First-principles data

ordered Mg₀.₅Hg₀.₅Se₀.₅Te₀.₅ (space group R3m) by PET-OMAD-S (machine-learned potential) (remark: without LO-TO splitting) → highest zone-center phonon frequency 243 cm⁻¹
cubic Li₃Bi by DFT (PBEsol) (remark: without LO-TO splitting) → highest zone-center phonon frequency 323 cm⁻¹
Se1 Y1 (space group Fm3̄m), on the lattice of YS by DFT (PBEsol) (remark: without LO-TO splitting) → highest zone-center phonon frequency 265 cm⁻¹
tetragonal SrC₂ by DFT (PBEsol) (remark: without LO-TO splitting) → highest zone-center phonon frequency 1875 cm⁻¹ [lab value: highest zone-centre phonon = 1852 cm⁻¹ (Raman)]